First-principles data

EAM (force field) predicts that CoAg (R-3m, #166) (at p = 4 GPa) has a volume per atom of 14 Å³/atom.
r2SCAN+D3(BJ) gives epsilon-tellurium tetraiodide (-1.2% isotropic strain within the (001) plane) a volume per atom of 42 Å³/atom.
DFT (PBEsol) predicts that Y4CoCuS2 (Amm2, #38) (-1.5% isotropic strain within the (001) plane) has a volume per atom of 20 Å³/atom.
r2SCAN+rVV10 gives Hf2TaZrS8 (P3m1) a volume per atom of 22 Å³/atom.
DFT (PBEsol) gives PoSe3 (Im-3m) (+1.5% biaxial strain in the (001) plane) a volume per atom of 26 Å³/atom.
PET-OMAD-S (machine-learned potential) gives CsCl-type RuGa (-1.5% isotropic strain within the (001) plane) a volume per atom of 13 Å³/atom. In experiments on unstrained RuGa (Pm-3m), the volume is 13.64 Å³/atom (diffraction).
HSE06 hybrid DFT gives Ag2VPO6 (C2/m) (-1% biaxial strain in the (100) plane) a volume per atom of 12 Å³/atom. In experiments on unstrained Ag2VPO6 (C2/m), the volume is 12.33 Å³/atom (diffraction).
HSE06 hybrid DFT predicts that Ba6SSe3Te2 (C2/m, #12) (-1.6% isotropic strain within the (100) plane) has a volume per atom of 37 Å³/atom.
r2SCAN meta-GGA predicts that Cd5Se4Te (R3m) (-0.5% biaxial strain in the (11-20) plane) has a volume per atom of 30 Å³/atom.
PET-OMat-S (machine-learned potential) predicts that Ti2WAl3 (Cmmm, #65) has a volume per atom of 16 Å³/atom.
PET-OMat-S (machine-learned potential) predicts that VMnFeGa (F-43m, #216) (+2.4% uniaxial deformation along [111]) has a volume per atom of 12 Å³/atom.
EAM (force field) gives Pd5Cu4 (I4/mmm, #139) (-2% isotropic strain within the (100) plane) a volume per atom of 13 Å³/atom.
rVV10 gives CTe2 (Pnma) a volume per atom of 33 Å³/atom.
r2SCAN meta-GGA gives BeCu2PbSe4 (Fmm2, #42) a volume per atom of 22 Å³/atom.
DFT (PBEsol) predicts that In2Ga2ZnCuO8 (Pm, #6) (+1% uniaxial deformation along [010]) has a volume per atom of 12 Å³/atom.
MACE-MPA-0 (machine-learned potential) gives LaAg5Se4 (C2/m) (-0.8% biaxial strain in the (100) plane) a volume per atom of 25 Å³/atom.
DFT (PBEsol) predicts that silicon (R-3m, #166) has a volume per atom of 14 Å³/atom. Experiment gives Si (Fd-3m) a volume of 20.02 Å³/atom (300 K, diffraction).
HSE06 hybrid DFT gives TiO (P-62m) (+0.75% biaxial strain in the (0001) plane) a volume per atom of 10 Å³/atom. Experimentally, unstrained TiO (Fm-3m) has a volume of 9.89 Å³/atom (diffraction).
optPBE-vdW predicts that ScGe2BiTe5 (R3m, #160) has a volume per atom of 32 Å³/atom.
DFT (PBEsol) gives ordered Sn0.2Ge0.8Se (Immm, #71) a volume per atom of 23 Å³/atom.
HSE06 hybrid DFT gives lutetium tantalate (I41/amd, #141) a volume per atom of 14 Å³/atom. As measured, LuTaO4 (P2/c) has a volume of 11.92 Å³/atom (diffraction).
DFT (PBEsol) predicts that TaCrGe (P-62m, #189) has a volume per atom of 14 Å³/atom.
HSE06 hybrid DFT predicts that Lu2OS2 (P21/c) has a volume per atom of 18 Å³/atom.
PET-MAD-S 1.6+D3(BJ) (machine-learned potential) gives C28H14I2N4 (P-1, #2) (remark: doubtful: it relaxed to a cell whose proportions differ from the given one's by over 8%) a volume per atom of 11 Å³/atom.
HSE06 hybrid DFT predicts that ordered CaNiSi0.75Ge0.25 (R3, #146) (+1.5% isotropic strain within the (0001) plane) has a volume per atom of 20 Å³/atom.
r2SCAN meta-GGA gives Pt2NiAg3 (C2/m, #12) a volume per atom of 15 Å³/atom.
r2SCAN meta-GGA gives MgMnTeO6 (P312, #149) (at p = 2 GPa) (remark: not the ground state) a volume per atom of 11 Å³/atom.
HISS gives MoPd5 (P-62m, #189) a volume per atom of 15 Å³/atom.
DFT (PBEsol) gives BeZnPb2As4 (Fmm2, #42) a volume per atom of 25 Å³/atom.
r2SCAN meta-GGA predicts that CaPbSn2O6 (Pmm2) (at 3 GPa) has a volume per atom of 13 Å³/atom.
MACE-MPA-0 (machine-learned potential) gives Li2Ta2SeO3 (P3m1) a volume per atom of 12 Å³/atom.
MS-B86bl gives RbKHgSb (P-3m1, #164) a volume per atom of 41 Å³/atom.